{"compound": "ordered AgBr0.2I0.8", "space_group": "I4/mmm, tetragonal", "system": "+1% biaxial strain in the (110) plane", "method": "GGA-PBEsol", "remark": "without LO-TO splitting", "highest phonon wavenumber at q = 0 (without LO–TO splitting) [cm^-1]": 118}
{"compound": "La6Sb3Se2S", "space_group": "C2/m, monoclinic", "system": "+3% uniaxial strain along [010], other dimensions held", "method": "GGA-PBEsol", "remark": "without LO-TO splitting", "highest phonon wavenumber at q = 0 (without LO–TO splitting) [cm^-1]": 196}
{"compound": "Rh7Pt", "space_group": "Fm-3m, cubic", "method": "PET-OMAD-S (machine-learned potential)", "remark": "without LO-TO splitting", "highest phonon wavenumber at q = 0 (without LO–TO splitting) [cm^-1]": 240}
{"compound": "NaCuHgGeSSe3", "space_group": "P1, triclinic", "system": "on the lattice of NaCuHgSnSSe3", "method": "GGA-PBEsol", "remark": "without LO-TO splitting", "highest phonon wavenumber at q = 0 (without LO–TO splitting) [cm^-1]": 319}
{"compound": "Hf2ZrRh", "space_group": "P4/mmm", "method": "PET-OMAD-S (machine-learned potential)", "remark": "without LO-TO splitting", "highest phonon wavenumber at q = 0 (without LO–TO splitting) [cm^-1]": 169}
{"compound": "lead monotelluride", "space_group": "P6_3/mmc, hexagonal", "system": "-2.4% biaxial strain in the (11-20) plane", "method": "rev-vdW-DF2", "remark": "without LO-TO splitting", "highest phonon wavenumber at q = 0 (without LO–TO splitting) [cm^-1]": 106, "lab value": "unstrained PbTe (Fm-3m): highest zone-centre phonon = 31.7 cm⁻¹ (a transverse optical mode, at 300 K)"}
{"compound": "CaZr2Ag2", "space_group": "I4/mmm, tetragonal", "method": "GGA-PBEsol", "remark": "without LO-TO splitting", "highest phonon wavenumber at q = 0 (without LO–TO splitting) [cm^-1]": 218}
{"compound": "B7PSb6", "space_group": "I-4m2, tetragonal", "method": "SevenNet-0 (machine-learned potential)", "remark": "without LO-TO splitting", "highest phonon wavenumber at q = 0 (without LO–TO splitting) [cm^-1]": 592}
{"compound": "SiGe", "space_group": "P-6m2", "method": "GGA-PBEsol", "remark": "without LO-TO splitting", "highest phonon wavenumber at q = 0 (without LO–TO splitting) [cm^-1]": 459, "lab value": "Si0.5Ge0.5 (diamond-type random alloy, Fd-3m): highest zone-centre phonon = 490 cm⁻¹ (film, 300 K, Raman scattering)"}
{"compound": "Ni2InAuSn2", "space_group": "P-4m2, tetragonal", "system": "on the lattice of Cu2InAuSn2", "method": "SevenNet-l3i5 (machine-learned potential)", "remark": "without LO-TO splitting", "highest phonon wavenumber at q = 0 (without LO–TO splitting) [cm^-1]": 155}
{"compound": "Zr3C2", "space_group": "P-3m1", "system": "-0.75% biaxial strain in the (11-20) plane", "method": "GGA-PBEsol", "remark": "without LO-TO splitting", "highest phonon wavenumber at q = 0 (without LO–TO splitting) [cm^-1]": 580}
{"compound": "LaAu2AgAl2", "space_group": "P-3m1", "method": "SevenNet-l3i5 (machine-learned potential)", "remark": "without LO-TO splitting", "highest phonon wavenumber at q = 0 (without LO–TO splitting) [cm^-1]": 230}